Simulation summary

Calculations on PtPdSe2S2 (space group P2_1/c) with PBE (remark: doubtful: it relaxed to a cell whose proportions differ from the given one's by over 8%) yield a theoretical direct gap Eg,dir of 1.005 eV. With PBE+D3, we obtain for indium gallium nitride (In5GaN6) (space group P31m) (uniaxially strained by +1% along [1-100]) (remark: doubtful: the gap is so narrow that the bands may be crossed or inverted) a theoretical direct gap Eg,dir of 0.094 eV. With HSE06@PBE, we obtain for ordered MoS1.25Se0.75 (space group P3m1) a theoretical direct gap Eg,dir of 1.896 eV. Calculations on LiFeN (space group P63mc) with rSCAN yield a theoretical direct gap Eg,dir of 0.720 eV. Calculations on C (space group Fd-3m) (P = 9 GPa) with WC yield a theoretical direct gap Eg,dir of 5.638 eV. In the lab, C (diamond, Fd-3m) at ambient pressure shows a smallest direct gap of 7.02 eV (single crystal, 295 K, type IIb, optical). With HSE06, we obtain for ordered Na0.5Li0.5LaHf2O6 (space group P1) a theoretical direct gap Eg,dir of 5.496 eV. Calculations on lead bromide (PbBr2) (space group P4_2/mnm) with PBE0@PBE yield a theoretical direct gap Eg,dir of 4.041 eV. Experiment gives PbBr2 (Pnma) a band gap of 4.1 eV (8 K, two-photon excitation spectroscopy). Calculations on wurtzite InP with LDA yield a theoretical direct gap Eg,dir of 0.662 eV. In experiments on InP (P63mc), the band gap is 1.42 eV (nanostructure, 300 K, photoluminescence). With r2SCAN, we obtain for ordered Sn0.8Ge0.2S0.4Se1.6 (space group P3m1) a theoretical direct gap Eg,dir of 0.737 eV. Calculations on YSc3Al2N6 (space group C2) with r2SCAN yield a theoretical direct gap Eg,dir of 1.782 eV. Calculations on ordered Hf0.75Ti0.25S2 (space group P2/m) with LDA yield a theoretical direct gap Eg,dir of 0.374 eV. Calculations on monoclinic HfO2 (space group P21/c) (+3.6% shear strain between [001] and [010]) with PBE0@PBE yield a theoretical direct gap Eg,dir of 6.689 eV. Measurements on unstrained HfO2 (monoclinic, P21/c) find a smallest direct gap of 5.61 eV (powder, 300 K, diffuse reflectance). With PBEsol, we obtain for Ge2Si (space group C2/m) (-0.5% biaxial strain in the (010) plane) a theoretical direct gap Eg,dir of 0.227 eV. With mBJ, we obtain for ordered In0.75Al0.25Sb (space group Amm2) a theoretical direct gap Eg,dir of 0.429 eV. Calculations on beta-Si3N4 (initial space group P63/m) with PBE+D3 yield a theoretical direct gap Eg,dir of 4.341 eV. Measurements on Si3N4 (c (cubic), Fd-3m) find a band gap of 4.8 eV. Calculations on magnesium zinc oxide (MgZn2O3) (space group Cmc2_1) (uniaxially strained by -0.8% along [010]) with HSE06@PBE yield a theoretical direct gap Eg,dir of 3.097 eV. When MgZn2O3 (alloy, P63mc) is measured, the band gap is 3.99 eV (film, optical transmission). Calculations on HfGeO4 (space group P-4m2) with LDA yield a theoretical direct gap Eg,dir of 0.931 eV. With HSE06@PBE, we obtain for ordered W0.5Mo0.5Te2 (space group P-6m2) a theoretical direct gap Eg,dir of 1.444 eV. With HSE06@PBE, we obtain for cadmium sulfide (CdS) (space group P6_3/mmc) ((11-20) biaxial strain, ε∥ = +3%, ε⊥ = 0) a theoretical direct gap Eg,dir of 1.000 eV. In the lab, unstrained CdS (wurtzite, P63mc) shows a band gap of 2.45 eV. With GW (G0W0@PBE), we obtain for chalcopyrite MgSiP2 (space group I-42d) a theoretical direct gap Eg,dir of 2.038 eV. In experiments on MgSiP2 (I-42d), the band gap is 2.34 eV (chalcopyrite, UV-vis-NIR transmittance). Calculations on strontium titanium oxide (SrTiO3) (space group P4mm) ((001) plane strained biaxially by +1.6%) with HSE06 yield a theoretical direct gap Eg,dir of 3.649 eV. In the lab, unstrained SrTiO3 (cubic perovskite, Pm-3m) shows a smallest direct gap of 3.75 eV. Calculations on lead tin oxide (PbSnO2) (space group P4/nmm) ((001) plane strained biaxially by -0.8%) with PBE+D3(BJ) yield a theoretical direct gap Eg,dir of 1.609 eV. With GW (G0W0@PBE), we obtain for potassium niobium oxide (KNbO3) (space group Amm2) (sheared by +0.75% between the [100] and [010] axes) a theoretical direct gap Eg,dir of 4.072 eV. With HSE06@PBE, we obtain for ordered InGa0.5Al0.5O3 (space group P-6m2) (uniaxially strained by +2.4% along [0001], zero transverse strain) a theoretical direct gap Eg,dir of 3.537 eV.